{"compound": "SnSe3", "space_group": "P21/m", "method": "PET-MAD-S 1.6 (machine-learned potential)", "average volume per atom [A^3/atom]": 28}
{"compound": "(100)-oriented Cd3Mg2Se2Te3 surface", "space_group": "Imm2", "system": "4.5 Å thick layer", "method": "DFT (r2SCAN)", "surface formation energy [J m-2]": 0.3}
{"compound": "(110)-oriented CuHfZr2 surface", "space_group": "P4/mmm", "system": "8.9 Å thick layer", "method": "hybrid DFT (HSE06)", "remark": "doubtful: it includes the strain energy of another functional's geometry", "surface formation energy [J m-2]": 1.8}
{"compound": "Al2LaNiRh", "space_group": "P4/nmm", "method": "HSEsol", "electronic DOS in a window of about ±0.2 eV centered on the Fermi energy [states/eV per atom]": 0.458}
{"compound": "(11-20)-oriented Pt2SnU surface", "space_group": "P63/mmc", "system": "8.3 Å thick layer", "method": "DFT (PBEsol)", "electronic DOS in a window of about ±0.2 eV centered on the Fermi energy [states/eV per atom]": 1.771, "spin polarization P close to the Fermi level [%]": 55.19, "maximum atom-resolved spin moment [μ_B]": 1.975}
{"compound": "AlBBaF2O3", "space_group": "P63/m", "system": "neutral vacant F site (Vac_F), 48-atom supercell, elemental reference states", "method": "r2SCAN+D4", "remark": "doubtful: it includes the strain energy of another functional's geometry", "defect formation enthalpy ΔHf [eV]": 6.9}
{"compound": "Heusler YCu2In", "space_group": "Fm-3m", "observed": "volume = 17.98 Å³/atom (diffraction)", "method": "PET-OMat-S (machine-learned potential)", "average volume per atom [A^3/atom]": 18}
{"compound": "(100)-oriented Cd4FeOSe4 surface", "space_group": "I-4", "system": "13.6 Å thick layer", "method": "DFT (r2SCAN)", "remark": "doubtful", "electronic DOS in a window of about ±0.2 eV centered on the Fermi energy [states/eV per atom]": 0.167}
{"compound": "(10-10)-oriented BiPd2 surface", "space_group": "P-62m", "system": "20.0 Å thick layer", "method": "hybrid DFT (HSE06)", "remark": "doubtful: it includes the strain energy of another functional's geometry", "surface formation energy [J m-2]": 0.8}
{"compound": "Nb2Ni9Ti2Zr2", "space_group": "P1", "method": "MACE-MPA-0 (machine-learned potential)", "formation energy per atom [eV per atom]": -0.2}
{"compound": "H4La2Te", "space_group": "R-3m", "method": "ωB97X", "calculated largest eigenvalue gap in the neighborhood of the Fermi level [eV]": 7.077, "calculated ε(lowest unoccupied) − ε(highest occupied) [eV]": 7.077}
{"compound": "AsSe2", "space_group": "C2", "system": "sheet, 2-layer-thick film", "method": "DFT (LDA)", "remark": "doubtful", "CBM depth below vacuum [eV]": 4.0}
{"compound": "(11-20)-oriented C2GeV4Zn surface", "space_group": "P-6m2", "system": "7.3 Å thick layer", "method": "DFT (PBEsol)", "calculated energy gap [eV]": 0.0}
{"compound": "ScPd5Te", "space_group": "P4/mmm", "system": "Cl substituting for Te, 1 in 4", "method": "hybrid DFT (HSE06)", "substitution energy [eV]": 1.7}
{"compound": "Ti4MnSe8", "space_group": "I-4m2", "system": "neutral Ti vacancy, 26-atom cell, from the pure elements", "method": "DFT (PBEsol)", "defect formation enthalpy ΔHf [eV]": 3.5}
{"compound": "Hg3MgSe2Te2", "space_group": "Cmm2", "system": "As-for-Se substitution (As_Se), 1 of 8 replaced", "method": "DFT (r2SCAN)", "substitution energy [eV]": 1.5}
{"compound": "MnFe6Ge", "space_group": "P-6m2", "system": "neutral O interstitial, 24-atom cell, from the pure elements", "method": "hybrid DFT (HSE06)", "remark": "doubtful: it includes the strain energy of another functional's geometry", "defect formation enthalpy ΔHf [eV]": -0.6}
{"compound": "HgMgSe4Sn2", "space_group": "P2/m", "method": "SG4", "electronic DOS in a window of about ±0.4 eV centered on the Fermi energy [states/eV per atom]": 0.225}
{"compound": "Mg3Ni7RhY", "space_group": "R3m", "system": "Au-for-Rh substitution (Au_Rh), 1 of 4 replaced", "method": "DFT (PBEsol)", "electronic DOS in a window of about ±0.4 eV centered on the Fermi energy [states/eV per atom]": 0.911}
{"compound": "(110)-oriented Fe4MnNi5 surface", "space_group": "P4/m", "system": "7.8 Å thick layer", "method": "DFT (r2SCAN)", "magnetic moment per atom [μB per atom]": 2.0}
{"compound": "Al4CdP4Se", "space_group": "R3m", "system": "neutral vacant P site (Vac_P) (site 2 of 4), 40-atom supercell, elemental reference states", "method": "r2SCAN+D3(BJ)-ATM", "remark": "doubtful: it includes the strain energy of another functional's geometry", "defect formation enthalpy ΔHf [eV]": 4.7}
{"compound": "(010)-oriented Ru5V7 surface", "space_group": "Cmmm", "system": "18.9 Å thick layer", "method": "hybrid DFT (HSE06)", "vacuum work function [eV]": 4.8}
{"compound": "Ag7PtZn", "space_group": "Imm2", "method": "r2SCAN+D3(BJ)+SOC", "remark": "doubtful: it includes the strain energy of another functional's geometry", "formation energy per atom [eV per atom]": 0.0}
{"compound": "PdAl4Si", "space_group": "I41/amd", "system": "(110) surface, 10.5 Å film", "method": "r2SCAN+SOC", "vacuum work function [eV]": 4.4}